Relaxed structures from a DFT study of B on W's site in WO3 (P21/c)

They can include metastable forms and reference structures, such as a clean host or a free molecule. Learned potentials proposed many of the starting structures, and made any amorphous part.

A periodic cell (BO48W15, charge +1), relaxed in r2SCAN with forces of up to 0.29 eV/Å left:
64
Lattice="0 -10.3897 0 10.5708 0 0.0118 5.0934 -5.1948 7.7434" pbc="T T T"
O 3.896 -6.81 0.044
O 9.231 -6.799 0.024
O 3.976 -1.605 0.022
O 9.224 -1.534 0.039
O 2.833 -9.073 1.109
O 2.576 -10.334 1.638
W 6.486 -9.035 1.625
O 7.75 -5.349 1.642
O 5.079 -5.004 1.648
W 1.19 -3.859 1.646
W 6.61 -3.909 1.592
O 7.701 -10.528 1.717
O 5.086 -10.203 1.683
O 2.449 -5.312 1.722
O 10.38 -5.092 1.674
O 10.289 -10.085 1.889
O 5.518 -7.521 2.063
W 3.904 -6.43 2.126
O 8.021 -2.748 2.128
O 2.68 -2.64 2.114
O 5.444 -2.419 2.086
O 10.648 -2.412 2.097
W 3.958 -11.717 2.176
W 9.139 -11.612 2.189
O 2.989 -8.144 2.221
O 8.062 -7.961 2.165
W 9.212 -6.551 2.193
O 10.683 -7.754 2.281
B 10.824 -9.085 2.608
O 6.51 -4.279 3.721
O 6.455 -9.367 3.801
O 11.535 -9.392 3.776
O 11.74 -4.173 3.791
O 3.943 -11.419 3.909
O 9.098 -11.4 3.927
O 3.881 -6.219 3.867
O 9.13 -6.146 3.899
W 6.55 -3.944 5.415
O 12.88 -12.807 5.522
W 6.416 -8.982 5.506
O 7.567 -7.589 5.538
O 12.862 -7.618 5.493
W 11.695 -3.785 5.503
O 10.154 -13.191 5.557
O 7.534 -12.838 5.594
W 11.827 -9.075 5.56
O 4.866 -7.995 5.575
O 10.18 -8.028 5.589
O 4.954 -13.27 5.683
O 13.188 -10.254 5.875
W 14.501 -11.749 6.043
O 5.302 -10.584 6.037
O 7.882 -10.226 6.012
W 9.192 -6.52 6.047
O 10.595 -5.383 6.02
O 7.898 -5.031 6.041
O 13.195 -5.033 5.972
W 9.081 -11.597 6.07
O 10.569 -10.59 6.075
W 14.398 -6.386 6.067
O 5.334 -5.364 6.062
O 11.691 -13.969 7.637
O 11.722 -8.775 7.597
O 6.376 -8.772 7.665

A periodic cell (BO48W15, charge +3), relaxed in DD-RSH-CAM with forces of up to 0.35 eV/Å left:
64
Lattice="0 -10.3897 0 10.5708 0 0.0118 5.0934 -5.1948 7.7434" pbc="T T T"
O 9.402 -6.711 0.033
O 9.212 -1.312 0.014
O 3.778 -6.643 0.07
O 4.076 -1.486 0.065
O 2.354 -10.13 1.135
O 2.508 -8.89 1.057
O 7.762 -5.42 1.607
W 6.815 -3.928 1.601
W 6.624 -9.067 1.672
W 1.352 -3.819 1.676
O 4.977 -10.223 1.843
O 2.436 -5.31 1.845
O 5.118 -4.919 1.769
O 7.646 -10.59 1.868
O 5.292 -7.627 1.927
O 10.405 -5.109 1.904
O 2.68 -2.581 1.917
O 10.291 -10.078 1.978
O 7.979 -7.942 1.982
O 8.089 -2.778 1.97
O 10.609 -2.418 1.973
O 2.91 -8.378 2.143
W 4.078 -6.286 2.089
W 4.185 -11.796 2.172
W 9.255 -11.602 2.181
W 9.305 -6.471 2.201
O 5.538 -2.478 2.177
O 10.599 -7.792 2.338
B 10.76 -9.069 2.744
O 6.673 -4.248 3.68
O 11.506 -9.353 3.842
O 6.419 -9.146 3.8
O 3.92 -6.307 3.807
O 11.738 -3.905 3.808
O 3.865 -11.612 3.861
O 9.148 -11.553 3.886
O 9.011 -6.288 3.88
W 6.613 -3.982 5.367
W 6.381 -8.953 5.513
W 11.678 -3.754 5.529
O 7.657 -12.961 5.645
W 11.876 -9.13 5.63
O 12.953 -7.747 5.58
O 5.105 -13.178 5.702
O 10.257 -13.065 5.726
O 12.979 -12.922 5.747
O 4.943 -7.881 5.691
O 10.27 -7.923 5.679
O 7.641 -7.701 5.725
O 13.091 -10.378 5.846
O 13.059 -5.152 5.815
O 5.178 -10.491 5.874
O 7.753 -10.339 5.855
O 10.457 -5.28 5.874
O 5.214 -5.236 5.916
W 3.984 -11.803 6.044
W 14.372 -6.337 6.042
O 7.782 -5.147 6.03
W 9.029 -11.567 6.09
O 10.423 -10.478 6.053
W 9.215 -6.547 6.072
O 11.729 -8.876 7.625
O 11.666 -14.203 7.701
O 6.348 -8.973 7.712

A periodic cell (BO48W15, charge +1, net moment 2 μB), relaxed in HSE06 with forces of up to 0.21 eV/Å left:
64
Lattice="0 -10.3897 0 10.5708 0 0.0118 5.0934 -5.1948 7.7434" pbc="T T T"
O 9.206 -1.484 0.033
O 3.799 -1.415 0.004
O 4.004 -6.618 0.065
O 1.785 -9.655 1.457
W 6.765 -3.956 1.511
O 5.151 -4.877 1.58
O 4.902 -10.145 1.693
W 6.449 -9.179 1.662
O 10.401 -5.112 1.699
W 1.215 -3.95 1.66
O 7.586 -10.573 1.775
O 7.796 -5.379 1.805
O 2.476 -5.321 1.837
O 5.507 -2.379 1.803
O 10.132 -10.103 1.924
O 10.722 -7.825 1.88
O 2.239 -10.658 2.119
O 8.012 -7.976 2.097
W 9.279 -6.704 2.12
O 2.78 -2.772 2.075
O 8.042 -2.74 2.069
O 10.685 -2.409 2.073
W 4.028 -1.463 2.112
W 9.225 -11.664 2.202
O 5.391 -7.558 2.159
B 11.092 -9.141 2.281
O 2.89 -7.725 2.305
W 4.078 -6.287 2.259
O 11.466 -9.17 3.698
O 6.417 -4.02 3.703
O 4.11 -11.641 3.848
O 6.398 -9.324 3.808
O 9.354 -6.438 3.839
O 11.704 -4.109 3.824
O 9.1 -11.523 3.92
O 4.131 -5.924 3.972
W 11.905 -9.034 5.429
O 12.968 -7.606 5.427
W 6.578 -3.906 5.407
W 6.435 -8.974 5.513
O 7.66 -7.661 5.531
W 11.698 -3.771 5.532
O 10.202 -13.139 5.648
O 12.914 -12.837 5.563
O 13.189 -10.287 5.577
O 4.967 -7.877 5.63
O 7.904 -5.104 5.717
O 5.002 -13.2 5.807
O 7.589 -12.879 5.755
O 10.292 -7.977 5.829
O 10.573 -10.507 5.947
O 7.847 -10.261 5.943
W 3.94 -11.732 5.991
O 5.243 -10.504 5.995
W 9.219 -6.527 6.033
O 10.559 -5.336 6.007
O 13.168 -5.041 5.978
W 9.133 -11.548 6.103
W 14.456 -6.305 6.084
O 5.359 -5.242 6.201
O 12.006 -8.951 7.526
O 11.646 -14.017 7.705
O 14.233 -11.849 7.722
O 6.418 -8.853 7.692

A periodic cell (BO48W15, charge +1, net moment 2 μB), relaxed in DD-RSH-CAM with forces of up to 0.23 eV/Å left:
64
Lattice="0 -10.3897 0 10.5708 0 0.0118 5.0934 -5.1948 7.7434" pbc="T T T"
O 4.001 -6.531 0.041
O 9.206 -1.403 0.028
O 1.763 -9.659 1.511
W 6.776 -3.961 1.514
O 5.183 -4.907 1.629
W 6.469 -9.19 1.664
W 1.228 -3.965 1.66
O 7.621 -10.539 1.837
O 4.953 -10.185 1.752
O 7.836 -5.339 1.827
O 10.445 -5.152 1.767
O 5.457 -2.431 1.784
O 10.67 -7.868 1.888
O 2.524 -5.252 1.89
O 10.155 -10.138 2.023
O 7.971 -7.925 2.026
O 2.722 -2.699 1.996
O 7.995 -2.695 1.993
O 10.642 -2.441 2.015
O 5.332 -7.603 2.087
W 9.281 -6.709 2.12
W 4.03 -1.47 2.107
W 9.235 -11.679 2.205
O 2.307 -10.557 2.216
O 2.775 -7.614 2.17
W 4.103 -6.297 2.246
B 11.093 -9.145 2.328
O 11.478 -9.118 3.727
O 6.439 -3.969 3.703
O 4.084 -11.711 3.835
O 6.404 -9.219 3.81
O 9.322 -6.507 3.83
O 11.711 -4.013 3.826
O 9.092 -11.634 3.912
O 4.152 -6.026 3.958
W 11.913 -9.05 5.449
W 6.592 -3.917 5.398
W 6.436 -8.973 5.517
O 13.021 -7.673 5.48
W 11.705 -3.767 5.534
O 12.969 -12.892 5.637
O 13.13 -10.345 5.569
O 7.711 -7.726 5.619
O 10.27 -13.083 5.703
O 5.021 -7.833 5.691
O 7.843 -5.176 5.671
O 5.068 -13.141 5.823
O 7.653 -12.957 5.799
O 5.182 -10.454 5.912
O 10.5 -10.45 5.889
O 7.779 -10.335 5.872
O 10.347 -7.916 5.869
O 10.502 -5.284 5.924
O 13.127 -5.103 5.901
W 3.951 -11.74 5.99
W 9.225 -6.527 6.034
W 9.119 -11.542 6.086
W 14.452 -6.303 6.079
O 5.305 -5.188 6.15
O 11.979 -9.021 7.532
O 11.648 -14.115 7.705
O 14.287 -11.796 7.716
O 6.405 -8.952 7.695
O 8.926 -6.529 7.741
